{"compound": "hexagonal tungsten trisulfide", "space_group": "P6/mmm", "method": "DFT-PBE", "volume [Å³ per atom]": 28}
{"compound": "tetragonal HfSnSe4", "space_group": "P-4m2", "method": "DFT-PBEsol", "volume [Å³ per atom]": 24}
{"compound": "Mg3Hg", "space_group": "Pm-3m", "method": "DFT-PBEsol", "bulk modulus [GPa]": 47}
{"compound": "trigonal HfWMo2N4", "space_group": "P3m1", "system": "under 2.5 GPa pressure", "method": "DFT-PBEsol", "volume [Å³ per atom]": 10}
{"compound": "FeScO3", "space_group": "R32", "system": "on the lattice of FeGaO3", "method": "PBEsol+U", "theoretical band gap [eV]": 2.7}
{"compound": "PdNi3Si4", "space_group": "Pm", "method": "PET-OMat-S (machine-learned potential)", "remark": "without LO-TO splitting", "highest zone-center phonon frequency [cm⁻¹]": 404}
{"compound": "cubic CSi5N8", "space_group": "F-43m", "method": "DFT-HSE06", "theoretical band gap [eV]": 3.3}
{"compound": "trigonal Ga2AlPAs2", "space_group": "P3m1", "system": "(11-20) in-plane biaxial strain of -1.5%", "method": "HSE06@PBE", "theoretical band gap [eV]": 1.7}
{"compound": "monoclinic PdNi7Si8", "space_group": "Cm", "system": "(001) in-plane biaxial strain of -1%", "method": "DFT-PBEsol", "lattice constant a [Å]": 10.26, "lattice constant b [Å]": 6.639, "lattice constant c [Å]": 7.638, "density [g/cm³]": 6.381, "mean distance to the nearest neighbour [Å]": 2.274, "shortest distance from Ni to its first shell of neighbours [Å]": 2.243}
{"compound": "orthorhombic SrPbZrRuO6", "space_group": "Pmmm", "system": "at the lattice parameters of BaSrZrRuO6", "method": "DFT-r2SCAN", "theoretical band gap [eV]": 0.0}
{"compound": "rhombohedral MgCuO2", "space_group": "R-3m", "method": "PBE+U", "remark": "doubtful: it includes the strain energy of another functional's geometry", "energy relative to the Pm structure [meV/atom]": 12.08}
{"compound": "monoclinic Zn2AsBr", "space_group": "P2", "system": "(001) in-plane biaxial strain of +1.6%", "method": "PET-MAD-S 1.6+D3(BJ) (machine-learned potential)", "volume [Å³ per atom]": 23}
{"compound": "wurtzite gallium nitride", "space_group": "P6_3mc", "system": "uniaxially strained by -1% along [1-100]", "experiment": "unstrained GaN (P63mc): volume = 11.52 Å³/atom (diffraction)", "method": "PET-OMat-S (machine-learned potential)", "volume [Å³ per atom]": 12}
{"compound": "tetragonal MgSnO2", "space_group": "P4mm", "method": "DFT (LDA)", "volume [Å³ per atom]": 17}
{"compound": "BaSrHfPbO6", "space_group": "F-43m", "method": "SCAN", "theoretical smallest direct gap [eV]": 2.918}
{"compound": "orthorhombic hafnium monosilicide", "space_group": "Pnma", "system": "at the lattice parameters of TiSi", "method": "DFT-PBE", "density of states within about 0.4 eV of the Fermi level [states/eV per atom]": 0.224}
{"compound": "rhombohedral ZrTi3MoN5", "space_group": "R3m", "method": "PET-OMat-S (machine-learned potential)", "bulk modulus [GPa]": 269}
{"compound": "tetragonal W5Ge3", "space_group": "I4/mcm", "method": "DFT (LDA)", "remark": "doubtful: it includes the strain energy of another functional's geometry", "formation energy [eV per atom]": 0.1}
{"compound": "δ-niobium nitride", "experiment": "shear modulus = 165 GPa (Voigt average of elastic constants measured by neutron scattering), Young's modulus = 400 GPa (sound velocity), C11 = 608 GPa (295 K, neutron scattering), C12 = 134 GPa (295 K, neutron scattering), C44 = 117 GPa (295 K, neutron scattering), Poisson's ratio = 0.26 (sound velocity)", "method": "PET-OMat-S (machine-learned potential)", "shear modulus (Hill average) [GPa]": 68.97, "Young's modulus (Hill average) [GPa]": 190.6, "elastic constant C11 [GPa]": 547.0, "elastic constant C12 [GPa]": 130.6, "elastic constant C44 [GPa]": 25.81, "Poisson's ratio (Hill average)": 0.382}
{"compound": "orthorhombic MnCoB2", "space_group": "Pmn2_1", "method": "DFT-PBE", "volume [Å³ per atom]": 8}
{"compound": "hexagonal MgZn2O3", "space_group": "P6_3mc", "system": "under 6 GPa pressure", "experiment": "MgZn2O3 (alloy, P63mc): band gap = 3.99 eV (film, optical transmission)", "method": "HSE06@PBE", "theoretical band gap [eV]": 3.3}
{"compound": "NbW2MoSi8", "space_group": "P2/m", "method": "PET-MAD-S 1.6 (machine-learned potential)", "formation energy [eV per atom]": -0.4}
{"compound": "monoclinic HfWZr2Si4", "space_group": "Pm", "method": "DFT (LDA)", "density of states within about 0.2 eV of the Fermi level [states/eV per atom]": 0.486}
{"compound": "trigonal W2MoO9", "space_group": "P-3m1", "system": "+3% equibiaxial strain in (0001), other strain components zero", "method": "DFT-PBE", "remark": "doubtful: the gap is so narrow that the bands may be inverted", "hole mass (harmonic mean over directions) [m_e]": 1.833}